r²SCAN, harmonic run on intermetallic V2Mn3Al (P-3m1) finished: r2SCAN wavenumber of the lowest Γ-point optical phonon (negative when imaginary) = 183 cm-1, r2SCAN wavenumber of the highest optical mode at Γ excluding the non-analytical term = 357 cm-1, minimum r2SCAN phonon frequency at cell-doubling zone-boundary points (negative if imaginary) = 103 cm-1, r2SCAN most negative phonon frequency (0 if no imaginary modes) = 0 cm-1, highest lattice vibrational frequency from the r2SCAN meta-GGA = 365 cm-1, average phonon frequency (r2SCAN) = 225 cm-1
DFT (PBEsol) run on Y2CH (R-3m) finished: formation energy = -0.51 eV per atom
DFT (r2SCAN) run on ScGe2 (scandium germanide) (Cmcm), (101) slab finished: vacuum work function = 4.03 eV
DD-r²SCANH with spin-orbit coupling run on Y2ZrO5 (yttrium zirconium oxide) (P2_1/c) finished: calculated VBM–CBM gap = 6.54 eV
DFT (PBEsol) run on Cs8NaAu6 (R-3), (11-20) surface finished: vacuum work function = 1.91 eV
Boltzmann equation in r²SCAN+U run on MgFe3Cr8O16 (magnesium iron chromium oxide) (P-4m2) finished: wave-like tunneling fraction of the lattice thermal conductivity at 300 K from the Boltzmann transport equation with r2SCAN+U = 3.00 %, mean relative phonon linewidth at 300 K (BTE, r2SCAN+U) = 0.80 %
DFT (r2SCAN) run on AgTa3O8 (silver tantalum oxide) (P2_1/c) finished: highest principal lattice thermal conductivity (LTC) at 300 K from an r2SCAN phonon BTE calculation = 3.35 W/(m K)
hybrid DFT (HSE06) run on RuAsTe (P21/c) finished: calculated smallest valence-to-conduction band separation at the same k-point = 1.85 eV
r²SCAN+rVV10 run on Ni (Fm-3m), no spin finished: atomic volume = 10.3 Å³/atom [expt.: Ni (Fm-3m): volume 10.94 Å³/atom (diffraction)]
DFT (r2SCAN) run on MgAg2 (Cmcm), (110) surface finished: surface energy per unit area = 1.01 J/m²
DFT (r2SCAN) run on LaZnGeH (P3m1) finished: r2SCAN high-frequency relative permittivity = 20.11
hybrid DFT (HSE06) run on LiCuGa2Te4 (lithium copper gallium telluride) (I-4) finished: calculated smallest valence-to-conduction band separation at the same k-point = 1.81 eV, density ρ = 5.22 g cm⁻³, energy relative to the most stable decomposition products = 6 meV/atom